Calculations on the (100) surface of CaPtSiGe2 [I4mm] (4.4 Å film) with HSE06 hybrid DFT yield a work function φ of 4.41 eV.
When LiO (P63/mmc) is measured, a = 3.142, c = 7.65 Å (experimental geometry quoted from Föppl). Calculations on Föppl-structure LiO with HSE06 hybrid DFT yield an a-axis length of 3.117 angstrom and a c of 7.610 angstrom.
With DFT-LDA, we obtain for Sb substituting for Te (site 1 of 4) in HfZr2Se2Te4 [P1] (1 in 16) (remark: doubtful: it includes the strain energy of another functional's geometry) a substitution energy E_sub of 1.18 eV.
With r2SCAN meta-GGA, we obtain for L10 TaIr an a-axis length of 2.869 angstrom, a c of 3.848 angstrom, a volumetric mass density of 19.57 g cm⁻³, a ⟨d_NN⟩ of 2.796 angstrom and a shortest interatomic contact of 2.796 angstrom.
With HSE06 hybrid DFT, we obtain for Hf2Ni2AlSb [I-42d, no. 122] an average electron effective mass of 0.40 m0.
With DFT (PBEsol), we obtain for the (11-20) surface of Cd2Zn3S2Te3 [R3m] (6.3 Å film) an electron affinity (EA) of 3.77 eV.
Calculations on Hf10ZrTiSn4Ge2 [Imm2] with vdW-DF2 yield a near-Fermi-level density of states (DOS, window half-width ≈ 0.4 eV) of 0.588 states/eV per atom and an energy relative to the composition-weighted average of Hf5ZrSn2Ge and Hf5TiSn2Ge in their Amm2 forms of 2.830 meV/atom.
Calculations on Si2SSe3 [C2/m, no. 12] with BEEF-vdW (remark: doubtful) yield a hole effective mass m_h* harmonically averaged over directions of 2.312 m0.
Calculations on Pd4Se2Te5S [P1, no. 1] with rVV10 yield a mean atomic volume of 23.9 Å³/atom.
With DFT-LDA, we obtain for Cs3KIn6 [I-4m2] (remark: doubtful: it includes the strain energy of another functional's geometry) an energy relative to the composition-weighted average of Cs2In3 and K2In3 in their I4/mmm forms of 4.404 meV/atom.
With optB86b-vdW, we obtain for the (10-10) surface of LaIrSn [P-62m] (19.3 Å film) a near-Fermi-level density of states (DOS, window half-width ≈ 0.2 eV) of 0.724 states/eV per atom.
Calculations on a Se_Be center in beta-BeO (1 in 16) with r2SCAN+D4 (remark: doubtful: it includes the strain energy of another functional's geometry) yield a substitution energy E_sub of 10.49 eV.
Calculations on the (001) surface of ReAl12 [Im-3, no. 204] (11.2 Å film) with HSE12s yield a near-Fermi-level density of states (DOS, window half-width ≈ 0.2 eV) of 0.297 states/eV per atom.
With WC+SOC, we obtain for VHfTaC3 [P3m1] a near-Fermi-level density of states (DOS, window half-width ≈ 0.4 eV) of 0.379 states/eV per atom.
Calculations on a W_In center (site 1 of 2) in super-Cmcm InSb (1 in 12) with r2SCAN meta-GGA (remark: doubtful: the cells may differ in a second way, such as a distortion that only some of them made, so their differences needn't come from the stated change) yield a near-Fermi-level density of states (DOS, window half-width ≈ 0.4 eV) of 0.412 states/eV per atom.
Calculations on Mg5Sc6Al [Cmmm, no. 65] with HSE06 hybrid DFT yield a near-Fermi-level density of states (DOS, window half-width ≈ 0.4 eV) of 0.703 states/eV per atom.
With DFT (PBEsol), we obtain for the (100) surface of CaRuCuSi2 [I-4m2, no. 119] (6.0 Å film) a near-Fermi-level density of states (DOS, window half-width ≈ 0.2 eV) of 0.494 states/eV per atom.
With HSE12s, we obtain for a neutral Co interstitial in Sc3RuCoGa4 [P3] (27-atom cell) a near-Fermi-level density of states (DOS, window half-width ≈ 0.4 eV) of 0.354 states/eV per atom.
With HISS, we obtain for LaUAs2 [P4/mmm, no. 123] (remark: doubtful: the cells may be in different spin or electronic states, so their differences needn't come from the stated change) a highest spin moment of any atom of 1.942 μ_B.
Calculations on a Ge_In center in wurtzite InAs [P63mc, no. 186] (1 in 18) with SevenNet-0 (machine-learned potential) yield a substitution energy E_sub of 0.54 eV.
With DFT (PBEsol), we obtain for Se substituting for Te in Sc2MnTeO8 [Cmmm] (1 in 4) a net spin magnetisation per cell of 12 μ_B and a highest spin moment of any atom of 2.504 μ_B.
With DFT (PBEsol), we obtain for Cs2SeF4Cl2 [I4/m] an elastic stiffness coefficient c13 of -0.93 GPa, an elastic stiffness coefficient c33 of 7.99 GPa, an elastic stiffness coefficient c44 of 2.77 GPa, a Poisson's ratio (Voigt–Reuss–Hill average) of 0.048, a polycrystalline P-wave velocity of 1.595 km s⁻¹ and a S-wave velocity of the polycrystalline material of 1.099 km s⁻¹.
Calculations on Ca substituting for Sc in wolframite-type ScNbO4 [P2/c] (1 in 4) with DFT-LDA yield a net spin magnetisation per cell of 0.964 μ_B and a highest spin moment of any atom of 0.074 μ_B.
Calculations on a neutral Sr vacancy in SrCeN2 [R-3m] (28-atom cell, from the pure elements) with DFT (PBEsol) yield an E_f of 4.53 eV.
With r2SCAN meta-GGA, we obtain for the (010) surface of SnGeSeTe [Cc] (4.2 Å film) an electron affinity (EA) of 3.91 eV.
Calculations on the (11-20) surface of PtCu4Ga [P-3m1, no. 164] (8.3 Å film) with optB88-vdW yield a near-Fermi-level density of states (DOS, window half-width ≈ 0.2 eV) of 0.346 states/eV per atom.
With PET-OMAD-S (machine-learned potential), we obtain for a Ge_Al center (next to 6 Al, 2 Cu, 2 Ti and 2 W) in Ti2WCuAl8 [Amm2, no. 38] (1 in 24) a substitution energy E_sub of 0.22 eV.
Calculations on Co3Cu [R-3m, no. 166] with MEAM (force field) yield a lowest zone-center optical phonon frequency (negative if imaginary) of 94.05 cm⁻¹.
Calculations on Al14GeP10Sb5 [C2] with DFT (PBEsol) (remark: doubtful: the moment doesn't fit the electron count, so bands are partly filled on this k-mesh) yield a highest spin moment of any atom of 0.078 μ_B.
With HSE06+D3(BJ), we obtain for a Bi_Mg center in MgTe [R-3m, no. 166] (1 in 14) a substitution energy E_sub of 2.85 eV.
Calculations on the (0001) surface of Li2ZnSi [P63/mmc, no. 194] (16.3 Å film) with r2SCAN meta-GGA (remark: doubtful) yield a work function φ of 2.22 eV.
With DFT (PBEsol), we obtain for the (001) surface of CoAg2Cu2 [I4/mmm, no. 139] (9.0 Å film) a near-Fermi-level density of states (DOS, window half-width ≈ 0.2 eV) of 0.813 states/eV per atom, a spin polarization near E_F of -63.60 % and a highest spin moment of any atom of 1.564 μ_B.